1. ordered Cd0.5Zn0.5Se [P3m1, No. 156], -2% uniaxial strain along [1-100]: Stillinger-Weber (force field) V/N 24.9 Å³ per atom
2. ordered Sn0.1Ge0.7Si0.2 [R3m, No. 160], +2% biaxial strain in the (0001) plane: GGA-PBE calculated band gap E_g 0.00 eV
3. CdCsI2Br [Fmmm, No. 69]: HSE (remark: doubtful: it includes the strain energy of another functional's geometry) total-energy difference E − E(ordered Pmmm) 18.99 meV per atom
4. cubic diamond (carbon): GGA-PBE Poisson's ratio (Voigt–Reuss–Hill average) 0.074, calculated Vickers hardness (empirical relation) 78.20 GPa, longitudinal wave velocity of the polycrystalline aggregate 17.94 km s⁻¹, transverse sound velocity v_t of the polycrystalline aggregate 12.17 km s⁻¹, Debye temperature derived from elastic moduli 2212 K; vs experiment: Poisson's ratio 0.07 (diamond, indenter), Knoop hardness 7000 kgf/mm² (diamond, natural), longitudinal speed of sound 18 km/s (diamond, 293 K), transverse speed of sound 12.3 km/s (diamond, derived from measured elastic constants), Debye temperature 1860 K (diamond, approximate)
5. BiScYLaO6 [Pm, No. 6]: GGA-PBEsol volumetric mass density 6.351 g cm⁻³, ⟨d_NN⟩ 2.134 angstrom, a 5.283 angstrom, b-axis lattice constant 3.571 angstrom, lattice parameter c 8.032 angstrom, lattice parameter β (conventional cell) 94.56 °
6. 1T-tin(IV) selenide, +2.25% shear strain between [11-20] and [1-100]: PBE+D3(BJ) (remark: doubtful: the gap is so narrow that the bands may be inverted) directional harmonic mean hole mass ⟨1/m_h*⟩⁻¹ 0.607 m_e
7. In6PAs3Sb2 [P3m1, No. 156]: r²SCAN E_form -0.11 eV atom⁻¹
8. CuMgCaO3 [Imm2, No. 44], at 4 GPa: rSCAN calculated band gap E_g 0.00 eV
9. L12 trinickel aluminide: MACE-MPA-0 (machine-learned potential) polycrystalline shear modulus in the Voigt-Reuss-Hill approximation 75.22 GPa, VRH-averaged elastic modulus E 195.2 GPa, C11 207.8 GPa, C12 136.8 GPa, C44 123.7 GPa; vs experiment: shear modulus 77.8 GPa (L1_2), Young's modulus 203.1 GPa (cubic L12, ceramic, 300 K), C11 223 GPa (single crystal, 300 K), C12 148 GPa (γ'), C44 125 GPa (L1_2, single crystal, 298 K)
10. InBP2 [P-6m2]: rVV10 (remark: without LO-TO splitting) highest-frequency Γ mode without LO–TO splitting 506 cm^-1
11. calcite-type gallium borate [R-3c, No. 167]: GGA-PBE ε(0) 11.1
12. Al6PAs5 [Pm], -1.5% biaxial strain in the (001) plane: r²SCAN directional harmonic mean hole mass ⟨1/m_h*⟩⁻¹ 0.289 m_e, energy difference ΔE with respect to the unstrained lattice 5.814 meV per atom, avg. in-plane stress (+ = tension) -2.814 GPa
13. Zn6SSe2Te3 [P3m1, No. 156]: PET-OMat-S (machine-learned potential) C44 20.58 GPa, Poisson's ratio (Voigt–Reuss–Hill average) 0.292, longitudinal wave velocity of the polycrystalline aggregate 3.954 km s⁻¹, transverse sound velocity v_t of the polycrystalline aggregate 2.142 km s⁻¹, Debye temperature derived from elastic moduli 240.3 K
14. ordered GaTe0.75S0.25 [P3m1, No. 156], -1% biaxial strain in the (0001) plane: PBE0@PBE calculated band gap E_g 1.42 eV
15. Sn2Ge2SeTe3, sheet: HSE03 (remark: doubtful: the step to a band edge, which was taken from another method's bands, may not hold here) conduction band minimum below the vacuum level 3.57 eV
16. altaite (lead(II) telluride): GGA-PBE C11 108.1 GPa; vs experiment: C11 108 GPa (303.2 K, measured by Houston et al.)
17. AgP2BiSe6, sheet: PET-OMAD-S (machine-learned potential) lowest q = 0 optical phonon frequency ν_opt (minus sign if imaginary) 27.91 cm^-1
18. ZrTi3NbN5 [I4mm], -1.2% biaxial strain in the (001) plane: r²SCAN a 3.049 angstrom, lattice parameter c 21.93 angstrom, volumetric mass density 6.480 g cm⁻³, ⟨d_NN⟩ 2.121 angstrom, shortest Zr–neighbor distance in the first coordination shell 2.156 angstrom, maximum distance from Zr to its first-shell neighbors 2.247 angstrom
19. Al5P3N2 [R3m]: MACE-MPA-0 (machine-learned potential) V/N 16.4 Å³ per atom
20. Be2LiSiGe [P4/nmm, No. 129], -1.5% biaxial strain in the (001) plane: LDA (remark: doubtful) density of states within about 0.2 eV of the Fermi energy 0.188 states/eV per atom
21. TlAuAsCl [P3m1, No. 156], at 2 GPa: r²SCAN (remark: doubtful) ⟨v_F⟩ 3.334 10⁵ m/s
22. Au3In2 [P-3m1]: GGA-PBE V/N 22.0 Å³ per atom
23. SnVS2Se2 [P-6m2]: optB88-vdW (remark: doubtful: it includes the strain energy of another functional's geometry) E_form -0.43 eV atom⁻¹
24. ordered Na0.25Li1.75O [Cm, No. 8]: GGA-PBE mean electronic dielectric constant ε_∞ 2.889